Simulation summary

TiCr5Ga2 (P-4m2), +1.5% uniaxial strain along [100] by r²SCAN -> volume 12.5 Å³ per atom
C14H10N2 (P2_1/c), under 2 GPa by rVV10 -> lowest optical phonon at the zone centre (negative if imaginary) 66.62 cm⁻¹
ZrSi2 (zirconium disilicide) (Cmcm), ε_biax = +2% in the (010) plane by PBEsol -> density of states within about 0.2 eV of the Fermi level 0.245 states/eV per atom, energy relative to the unstrained cell 11.88 meV/atom, mean in-plane stress, positive in tension 5.683 GPa
Mg2SnSiAs4 (I-4), ε_biax = -2% in the (100) plane by BLYP+D3(BJ) -> hole mass (harmonic mean over directions) 0.268 m_e
PdSi4 (Ccce) by r²SCAN -> formation energy 0.12 eV per atom
As2OS2 (C2/m) by r2SCAN+D4 (remark: doubtful: it includes the strain energy of another functional's geometry) -> formation energy -0.49 eV per atom
W4IrPt3 (Fmm2) by vdW-DF-cx (remark: doubtful: it includes the strain energy of another functional's geometry) -> formation energy -0.28 eV per atom
La3MnSb5 (P6_3/mcm) by PBEsol -> density 7.574 g/cm³, mean distance to the nearest neighbour 2.971 Å, lattice constant a 9.405 Å, lattice constant c 6.185 Å, mean distance from the Mn site to its 8 nearest neighbours 2.854 Å
FeSi-type chromium monogermanide, under 9 GPa by HSE06 -> density of states within about 0.2 eV of the Fermi level 0.271 states/eV per atom, spin polarisation near the Fermi level -99.80 %, largest spin moment on one atom 2.160 μB
Zr2TiS2Se4 (P3m1), ε_biax = +1% in the (0001) plane by rVV10 -> energy relative to the unstrained cell 1.749 meV/atom, mean in-plane stress, positive in tension 1.203 GPa
Gd2Ag2In (P4/mbm) by r²SCAN -> lowest optical phonon at the zone centre (negative if imaginary) 51.78 cm⁻¹
Sc2Pd4ZnIn (R-3m), ε_biax = -0.75% in the (11-20) plane by r²SCAN -> volume 16.6 Å³ per atom
UNiAs2 (P4/nmm) by PBEsol (remark: not the ground state) -> formation energy -0.59 eV per atom
Fe4IrCoSi2 (P-4m2) by r²SCAN -> calculated band gap 0.00 eV
A15 V3Ni by PBEsol -> volume 12.3 Å³ per atom
Ag2HgSnSe4 (Pmn2_1), +2% uniaxial deformation along [001] by r²SCAN -> lattice constant a 8.421 Å, lattice constant b 7.437 Å, lattice constant c 7.245 Å, density 6.228 g/cm³, mean distance to the nearest neighbour 2.592 Å, shortest distance from Hg to its first shell of neighbours 2.660 Å [measured: Ag2HgSnSe4 (Pmn21): a = 8.461, b = 7.34, c = 6.99 Å (diffraction, on the paper's own axes); unstrained Ag2HgSnSe4 (orthorhombic, Pmn21): density = 6.523 g/cm³ (calculated from X-ray data)]